With DFT-r2SCAN, we obtain for Ir8Zr8Ge8O (Cm, no. 8) (spin-restricted) a calculated E_gap of 0.00 eV.
With DFT-r2SCAN, we obtain for HfTlF7 (P4_2nm, no. 102) a volume of 15.1 A^3/atom.
With DFT-r2SCAN, we obtain for GaFeCo2 (Fm-3m, no. 225) a volumetric mass density of 8.86 g cm⁻³, an E_compound − E_competing phases of -14 meV/atom, an atomisation energy per atom of 4.49 eV/atom and a N(E_F) of 0.34 per eV per atom.
With PBE, with faces that a learned potential relaxed and DFT didn't, we obtain for GdBC (P-6m2, no. 187) (face: (0 0 1)) a formation energy of a 5 nm nanoparticle from MLIP-relaxed slabs (no DFT relaxation) of -0.152 eV/atom.
With DFT-r2SCAN, we obtain for C15b Ni4MgLa a volume of 14.8 A^3/atom.
With r2SCAN, we obtain for Cd-doped InSe (10^17.6 cm⁻³) grown at 650 °C with an anion share of 0.85 (remark: in holes, at the solubility limit) a log₁₀(doping limit/cm⁻³) of 17.76.
With r2SCAN+rVV10, we obtain for ditantalum silicide (Ta2Si) (I4/mcm, no. 140) a volumetric mass density of 13.57 g cm⁻³, an E_compound − E_competing phases of -5 meV/atom, an atomisation energy per atom of 7.79 eV/atom and a N(E_F) of 0.47 per eV per atom. When it is measured, the density is 13.54 g/cm³ (tetragonal, theoretical density).
With DD-r2SCANH with spin-orbit coupling, we obtain for delafossite silver aluminate (R-3m, no. 166) a calculated E_gap of 3.36 eV. When it is measured, the optical gap is 3.6 eV (powder, diffuse reflectance).